Simulation summary

Formula	Symmetry	Case	measured	Functional	Remark	Result
CsPbIClBr	Pmmm, orthorhombic	-	-	DFT-LDA	-	formation energy -1.5 eV per atom
Pd2NiPtGe4	Pm, monoclinic	+3% biaxial strain in (100), no Poisson relaxation	-	SevenNet-l3i5 (machine-learned potential)	-	energy relative to the unstrained cell 20.64 meV/atom; mean in-plane stress, positive in tension 6.419 GPa
LiSi2	P-3m1, trigonal	-	-	RPBE	-	volume 19 Å³ per atom
HfZrSe4	C2/m, monoclinic	-	-	PBE0@PBE	doubtful: the step to a band edge, which was taken from another method's bands, may not hold here	calculated band gap 1.5 eV
zinc-blende GaSb	F-43m, cubic	at the lattice parameters of AlSb	unstrained GaSb (F-43m): longitudinal speed of sound 4.26 km/s (298 K), transverse speed of sound 2.52 km/s; unstrained GaSb (zincblende, F-43m): Debye temperature 266.1 K (from elastic constants, referred to 0 K)	DFT (PBE)	-	longitudinal speed of sound in a polycrystal 3.915 km/s; transverse speed of sound in a polycrystal 2.316 km/s; elastic Debye temperature 245.1 K
SnGePb	Imm2, orthorhombic	-	-	SCAN	doubtful: it includes the strain energy of another functional's geometry	formation energy 0.1 eV per atom
ScZrGa2	Pmmm, orthorhombic	(001) plane strained biaxially by -1%	-	r2SCAN meta-GGA	-	density of states within about 0.2 eV of the Fermi level 0.753 states/eV per atom; mean Fermi velocity 3.751 10⁵ m/s
rutile TiO2	P42/mnm	-	volume 10.38 Å³/atom (diffraction)	DFT-LDA	-	volume 10 Å³ per atom